DFT results

HfPo (P6$_3$/mmc, no. 194) by OFR2 (remark: doubtful) => mean Fermi speed 3.959 10⁵ m/s
V$_3$MnGa$_2$C$_2$ (P$\bar{3}$m1, no. 164), ordered, space group P$\bar{3}$m1, 0% unlike pairs by r²SCAN => E$_f$ -0.51 eV atom⁻¹
Cu$_3$PtZn (C2/c, no. 15) by GGA-PBEsol => E$_f$ -0.18 eV atom⁻¹
TaP (I4$_1$md, no. 109), +3% (100) biaxial strain by DFT-LDA => reflectivity at 589 nm 46.72 %, optical constant n at 589 nm 3.905, k at 589 nm 2.293, optical constant n at 193 nm 2.450, k at 193 nm 2.578
Ni6RhCo (P4/mmm) by r²SCAN => magnetic moment per atom 0.92 Bohr magnetons per atom
C$_{16}$H$_4$F$_6$P$_2$Se$_2$ (P$\bar{1}$, no. 2) by HSE06+D3 => cell volume per atom 13.2 Å^3/atom
TiAl$_5$TaMn$_2$ (Cm, no. 8) by r²SCAN => lattice parameter a 9.652 Å, unit-cell edge length b 3.072 Å, c-axis lattice parameter 9.231 Å, density ρ 6.089 g cm⁻³, mean nearest-neighbour (NN) spacing 2.532 Å, interaxial angle β in the conventional cell 109.3 degrees
W$_2$MoS$_4$Te$_2$ (Cm, no. 8), +1% [010] uniaxial strain by r2SCAN+D3(BJ) => d$_{max}$ from Te to its first coordination shell 2.714 Å, avg. transverse strain ε$_T$ -0.195 %
ZnMoF$_6$ (R$\bar{3}$, no. 148) by MS-B86bl => magnetic moment per atom 0.25 Bohr magnetons per atom
MgSn$_2$I$_6$ (C2/m, no. 12) by rev-vdW-DF2 => harmonic average of the effective mass of holes over crystal directions 1.097 m_0, Hill shear modulus 6.87 GPa, Hill-averaged Young's modulus 17.82 GPa, Poisson's ratio (Voigt–Reuss–Hill average) 0.297
Cs$_2$NaVClF$_5$ (I4mm, no. 107), ferromagnetic (110) planes stacked antiferromagnetically by GGA-PBEsol => density ρ 4.161 g cm⁻³, mean nearest-neighbour (NN) spacing 2.264 Å
CHP5O3 (Cc) by r2SCAN+D3(BJ) => E$_f$ -0.63 eV atom⁻¹
BaAg2Ga3 (P6/mmm) by v2-sregTM (remark: doubtful) => density of states within about 0.2 eV of the Fermi energy 0.407 states/eV per atom
AgTmS$_2$ (R$\bar{3}$m, no. 166), at the lattice parameters of KTmS$_2$ by GGA-PBEsol => mean nearest-neighbour (NN) spacing 2.858 Å, ⟨d$_{NN}$⟩ (Ag site, 6-fold coordination) 3.046 Å
Ru3CoPtNi (P4mm) by AM05 => E$_f$ 0.15 eV atom⁻¹
beta-BiFeO3 (Pnma) by r²SCAN (remark: not the ground state) => cell volume per atom 12.1 Å^3/atom; vs experimental value: BiFeO3 (R3c): volume = 12.47 Å³/atom (295 K, diffraction)
Pb$_3$Si$_6$C (Imm2, no. 44) by TASK => density of states within about 0.2 eV of the Fermi energy 0.141 states/eV per atom
TiVRh (P2/c), +1.5% biaxial strain in the (001) plane by r2SCAN+SOC => density of states within about 0.4 eV of the Fermi energy 0.991 states/eV per atom
CaSnTe$_2$ (P4/mmm, no. 123) by PET-MAD-S 1.6 (machine-learned potential) (remark: without LO-TO splitting) => highest phonon wavenumber at q = 0 (without LO–TO splitting) 164 cm⁻¹
MgHg2Be2Te5 (R3m), at 3 GPa by HSE => theoretical direct band gap 1.496 eV
Ba$_2$MnTeO$_6$ (I4/mmm, no. 139) by GGA-PBEsol (remark: not the ground state) => cell volume per atom 13.6 Å^3/atom; vs experimental value: Ba2MnTeO6 (Fm-3m): volume = 13.91 Å³/atom (diffraction)
NaCaClBr$_2$ (Cmcm, no. 63) by PET-MAD-S 1.6 (machine-learned potential) => Hill shear modulus 8.29 GPa, Hill-averaged Young's modulus 22.07 GPa, Poisson's ratio (Voigt–Reuss–Hill average) 0.330, polycrystalline longitudinal sound velocity 3.266 km s⁻¹, isotropic aggregate V$_S$ 1.644 km s⁻¹, elastic Debye temperature θ$_D$ 180.8 K
Ba$_2$Au$_2$Sn (C2/c, no. 15) by SevenNet-0 (machine-learned potential) => E$_f$ -0.78 eV atom⁻¹
monoclinic Sb2SSeTe (C2/m) by rev-vdW-DF2 => lowest Γ-point phonon frequency excluding acoustic modes (imaginary reported as negative) 46.37 cm⁻¹
FePd$_4$Ni$_4$ (I4/mmm, no. 139), +3% biaxial strain parallel to (110), zero out-of-plane strain by BEEF-vdW => magnetic moment per atom 0.80 Bohr magnetons per atom
Ac$_2$CrAlO$_6$ (P4/mmm, no. 123) by mTASK (remark: not the ground state) => magnetic moment per atom 0.30 Bohr magnetons per atom
HfPt$_2$Se$_5$Te (P3m1, no. 156) by HSE => theoretical band gap 0.00 eV
NaRhF6 (R-3, no. 148), -0.5% biaxial strain in the (0001) plane by HSE => maximum local spin moment 1.364 μ_B
VSTe (I2$_1$2$_1$2$_1$, no. 24) by r²SCAN => magnetic moment per atom 0.33 Bohr magnetons per atom
NbPtSSe3 (P3m1) by r2SCAN+SOC => theoretical band gap 0.00 eV
TiVGe$_2$Si$_2$ (F222, no. 22) by r²SCAN => density of states within about 0.2 eV of the Fermi energy 0.348 states/eV per atom, Hill shear modulus 116.4 GPa, Hill-averaged Young's modulus 276.7 GPa, Poisson's ratio (Voigt–Reuss–Hill average) 0.188, polycrystalline longitudinal sound velocity 7.184 km s⁻¹, isotropic aggregate V$_S$ 4.452 km s⁻¹
Ta$_3$V$_7$FeAl (P3m1, no. 156) by SevenNet-0 (machine-learned potential) (remark: without LO-TO splitting) => highest phonon wavenumber at q = 0 (without LO–TO splitting) 243 cm⁻¹